Simulation summary

Within r²SCAN+D3(BJ), WNbS4 (#38) (remark: without LO-TO splitting) is found to have a highest Γ-point phonon frequency of 424 cm-1. Within DFT-r2SCAN, Pd2Pt2Co (#107) (on the lattice of CoPt2Ni2) is found to have a density of electronic states g(E) within roughly 0.2 eV on either side of the Fermi level of 1.081 states/eV per atom, a spin polarization around the Fermi energy of -27.40 % and a maximum spin magnetic moment on a single atom of 2.138 μB. Ge2TeSe6 (#12) was studied in DFT-HSE06, where its density of electronic states g(E) within roughly 0.2 eV on either side of the Fermi level equals 0.092 states/eV per atom. Within DFT-HSE06, YZnSn2 (P4/nmm) (remark: without LO-TO splitting) is found to have a highest Γ-point phonon frequency of 182 cm-1. Within CHGNet 0.3.0 (machine-learned potential), TiFe2Co2Au (Imm2) (+2% biaxial strain in the (001) plane) (remark: without LO-TO splitting) is found to have a highest Γ-point phonon frequency of 257 cm-1. K3GeSe3 (C2/m) (-2.4% biaxial strain in the (010) plane) was studied in DFT-PBEsol, where its strain-induced change in total energy equals 5.078 meV per atom and its half-trace of the in-plane stress tensor (compression negative) equals -1.149 GPa. Within DFT-PBEsol, Ni3La2Ge (#187) is found to have an elastic modulus C33 of 121.2 GPa, an elastic modulus C44 of 30.77 GPa, a νH of 0.366, a longitudinal wave velocity of the polycrystalline aggregate of 4.240 km s⁻¹, a vt (polycrystal) of 1.950 km s⁻¹ and a Debye temperature (elastic) of 243.4 K. Ga2NiRuCa (#119) was studied in DFT-HSE06, where its density of electronic states g(E) within roughly 0.2 eV on either side of the Fermi level equals 0.171 states/eV per atom, its Voigt–Reuss–Hill shear modulus equals 43.11 GPa, its VRH-averaged elastic modulus E equals 110.8 GPa, its elastic modulus C11 equals 156.0 GPa, its elastic modulus C12 equals 51.92 GPa and its elastic modulus C13 equals 58.27 GPa. Measurements on P (Cmce) find a volume of 19.03 Å³/atom (293 K, diffraction). Within DFT (LDA), black P (Cmce) is found to have a cell volume per atom of 17.6 A^3/atom. In2Al2N2PAs (#25) (-1% biaxial strain in the (100) plane) was studied in TM, where its calculated bandgap energy equals 0.00 eV. Ga3In4P3As4 (#160) (-1.5% uniaxial strain along [0001]) was studied in DFT-r2SCAN, where its calculated direct gap Eg,dir equals 0.409 eV. Within r²SCAN-L, Co4IrSc (#216) (remark: doubtful: it includes the strain energy of another functional's geometry) is found to have an enthalpy of formation of -0.25 eV per atom. Within r²SCAN0, SrB2PtO6 (R-3) is found to have a calculated direct gap Eg,dir of 5.300 eV. Ga4PAs2Bi (#38) was studied in GFN1-xTB (tight binding) (remark: without LO-TO splitting), where its highest Γ-point phonon frequency equals 250 cm-1. Within DFT-HSE06, HfTa2 (P6/mmm) is found to have a calculated bandgap energy of 0.00 eV. Y2Sc2AlN5 (R3m) (+1% uniaxial strain along [1-100]) was studied in DFT-r2SCAN, where its cell volume per atom equals 12.1 A^3/atom.